Computed values

face-centered cubic Rh | SCAN | bulk modulus 294 GPa; vs experimental value: bulk modulus 280 GPa (fcc, 298 K, annealed)
schreibersite (Fe3P) | BLYP | bulk modulus 152 GPa; vs experimental value: bulk modulus 162.4 GPa (tetragonal schreibersite-type, 300 K, single-crystal and powder XRD in diamond anvil cell)
scheelite-type PbWO4 (space group I41/a) | rev-vdW-DF2 | bulk modulus 72 GPa; vs experimental value: bulk modulus 67 GPa
paraelectric CsH2PO4 | optB88-vdW | bulk modulus 26 GPa
MnAl2O4 spinel (space group Fd-3m) | r2SCAN | bulk modulus 201 GPa; vs experimental value: bulk modulus 200 GPa (single crystal, Brillouin scattering)
Al2SiO4(OH)2 (space group Pnma) | PBEsol, Reuss's bound at 300 K, on the crystal relaxed again in that | bulk modulus 145 GPa
alpha-AgGaO2 (space group R-3m) | r2SCAN+D4 | bulk modulus 165 GPa; vs experimental value: bulk modulus 172 GPa (delafossite, powder, high-pressure X-ray diffraction)
γ-CuBr | MS2 | bulk modulus 48 GPa; vs experimental value: bulk modulus 38.7 GPa
CaGeO3 perovskite (space group Pnma) | r2SCANh | bulk modulus 209 GPa; vs experimental value: bulk modulus 194 GPa (orthorhombic perovskite, single crystal, high-pressure single-crystal X-ray diffraction)
Ti3GeC2 (space group P63/mmc) | revTPSS | bulk modulus 188 GPa; vs experimental value: bulk modulus 197 GPa (powder, diamond-anvil X-ray diffraction)
siderite (FeCO3) | RPBE, under hydrostatic pressure | bulk modulus 76 GPa; vs experimental value: bulk modulus 117 GPa (siderite, 300 K)
δ-MoN (space group P63mc) | PBE | bulk modulus 333 GPa; vs experimental value: bulk modulus 345 GPa (powder, synchrotron X-ray diffraction in a diamond anvil cell)
Ca1 H2 O2 (space group P-3m1) | revPBE+D3 | bulk modulus 41 GPa; vs experimental value: bulk modulus 37.8 GPa (powder, static compression)
wolframite InNbO4 | PET-OMAD, Reuss's bound at 300 K, on a structure that the potential relaxed and DFT didn't | bulk modulus 164 GPa; vs experimental value: bulk modulus 179 GPa (powder, synchrotron X-ray diffraction under pressure)
trippkeite (CuAs2O4) | PBE0, Reuss's bound, as under hydrostatic pressure | bulk modulus 17 GPa
FeCr2O4 (space group Fd-3m) | r2SCAN+rVV10 | bulk modulus 200 GPa; vs experimental value: bulk modulus 203.3 GPa (chromite, spinel, single crystal, 298 K, adiabatic)
scheelite-type HfGeO4 | r2SCAN0 | bulk modulus 255 GPa; vs experimental value: bulk modulus 242 GPa (high-pressure angle-dispersive powder X-ray diffraction)
Mg1 O1 (space group Fm-3m) | r2SCAN | bulk modulus 170 GPa; vs experimental value: bulk modulus 162.2 GPa (298 K, isothermal)
dimorphite (As4S3) | BEEF-vdW | bulk modulus 4 GPa; vs experimental value: bulk modulus 17 GPa (dimorphite, static compression)
Fe3 Si1 (space group Fm-3m) | HSE06+D3 | bulk modulus 139 GPa
RhAs3 (space group Im-3) | vdW-DF3-opt2 | bulk modulus 121 GPa; vs experimental value: bulk modulus 130 GPa (skutterudite)
zincochromite (ZnCr2O4) | revPBE+D3 | bulk modulus 181 GPa; vs experimental value: bulk modulus 183.1 GPa (spinel)
khatyrkite (CuAl2) | PBEsol, Reuss's bound at 300 K, on the crystal relaxed again in that | bulk modulus 103 GPa; vs experimental value: bulk modulus 117 GPa (powder, equation of state fit)
NZP-type RbTi2(PO4)3 | r2SCAN+D3 | bulk modulus 128 GPa; vs experimental value: bulk modulus 104 GPa (R-3c, single crystal, high-pressure single-crystal XRD)
MnP-type NiSi (space group Pnma) | optB88-vdW | bulk modulus 159 GPa; vs experimental value: bulk modulus 165 GPa (powder, 300 K, synchrotron X-ray diffraction in a diamond anvil cell)
hcp Er | rVV10 | bulk modulus 47 GPa; vs experimental value: bulk modulus 41.1 GPa
CaTi2O4-type MgCr2O4 | HSE06+D3 | bulk modulus 218 GPa; vs experimental value: bulk modulus 185.4 GPa (with its pressure derivative fixed at 4, by x-ray diffraction under pressure)
B1 AgBr | r2SCAN+D3 | bulk modulus 49 GPa; vs experimental value: bulk modulus 40.5 GPa (300 K)
Cs2W3O9(TeO3) (space group P63) | vdW-DF2, Reuss's bound, as under hydrostatic pressure | bulk modulus 44 GPa
YB6 (space group Pm-3m) | MS2 | bulk modulus 181 GPa; vs experimental value: bulk modulus 165.9 GPa (cubic CaB6-type, 300 K, synchrotron X-ray diffraction in diamond anvil cell)
hcp Tc (space group P63/mmc) | optB86b-vdW | bulk modulus 313 GPa; vs experimental value: bulk modulus 281 GPa
A15 V3Ge (space group Pm-3n) | MS2 | bulk modulus 198 GPa; vs experimental value: bulk modulus 168 GPa